Calculated properties

CsCu4Se3 (P4/mmm) by r²SCAN -> computed energy gap 0.0 eV
Fe$_{2}$YB$_{2}$ (I4/mmm), ISPIN = 1 by r²SCAN -> computed energy gap 0.0 eV
Al$_{2}$TlAsS$_{2}$ (P-4m2) by HSE06 -> computed energy gap 1.8 eV
ScNiAs (Pnma) by r²SCAN -> computed energy gap 0.0 eV
BaSr6O2(O2)5 (C2/m) by r²SCAN -> computed energy gap 3.7 eV
SrTiF6 (R-3m) by DD-r2SCANH with spin-orbit coupling -> computed energy gap 9.5 eV
SrCl2 (P-421m) by HSE06 -> computed energy gap 6.6 eV [measured: SrCl2 (Fm-3m): band gap = 7.5 eV (Cl K and L2)]
MoO$_{6}$U (R3, rhombohedral) by r²SCAN -> computed energy gap 2.0 eV
Zn$_{3}$Au$_{5}$MnMg (P6$_{3}$mc) by r²SCAN -> computed energy gap 0.0 eV
ZnCu$_{3}$Ni$_{2}$ (P4mm) by r²SCAN -> computed energy gap 0.0 eV
Cu$_{3}$TlO$_{2}$ (R-3m) by HSE06 -> computed energy gap 0.8 eV
ThN$_{2}$H$_{2}$ (P2$_{1}$) by r2SCAN+rVV10 -> computed energy gap 2.8 eV
Na$_{5}$K$_{2}$O$_{2}$Cl$_{3}$ (I4/mmm) by r²SCAN -> computed energy gap 2.7 eV
In$_{3}$Ag$_{2}$PdLa$_{3}$ (P-62m) by PBEsol -> computed energy gap 0.0 eV
WCu$_{2}$S$_{4}$ (P-42m) by r2SCAN+rVV10 -> computed energy gap 1.5 eV [measured: WCu2S4 (I-42m): band gap = 2.1 eV (powder, diffuse reflectance)]
SnAu$_{2}$BaS$_{4}$ (I222) by HSE06 -> computed energy gap 1.5 eV
GaGe$_{14}$VO$_{32}$ (Cm) by HSE06 -> computed energy gap 1.9 eV
Al$_{2}$MgO$_{4}$ (R-3m) by r²SCAN -> computed energy gap 3.3 eV
SnTi$_{7}$Pb$_{2}$O$_{20}$ (Cmm2) by HSE06 -> computed energy gap 2.5 eV
HgThAs$_{2}$O$_{8}$ (I-4m2) by HSE06 -> computed energy gap 3.8 eV
TlBaOBr (C2/m) by DD-r2SCANH with spin-orbit coupling -> computed energy gap 3.7 eV
RbSbF$_{6}$ (R-3) by HSE06 -> computed energy gap 7.8 eV
IrOsSc$_{2}$ (Fm-3m) by r²SCAN -> computed energy gap 0.0 eV
Cu$_{3}$TeI (P2$_{1}$3) by HSE06 -> computed energy gap 1.5 eV
rock-salt BaSe (Fm-3m) by r²SCAN -> computed energy gap 2.4 eV [measured: band gap = 3.42 eV (NaCl structure, 2 K, indirect, X-Gamma)]
Mo2MnB4 (Immm) by r²SCAN -> computed energy gap 0.0 eV
SnHgAs$_{2}$ (I-42d) by HSE06 -> computed energy gap 0.0 eV
monoclinic Dy$_{2}$O$_{3}$ (C2/m) by r²SCAN (remark: 4f levels left out) -> computed energy gap 4.6 eV [measured: Dy2O3 (Ia-3): band gap = 4.9 eV]
Lu$_{9}$Ba (P-6m2) by PBE -> computed energy gap 0.0 eV
NiBi2 (P-3m1) by r²SCAN -> computed energy gap 0.0 eV
Os$_{4}$LaCsP$_{4}$ (P4/mmm) by PBE -> computed energy gap 0.0 eV
VNa$_{3}$O$_{4}$ (I-42m) by HSE06 -> computed energy gap 5.2 eV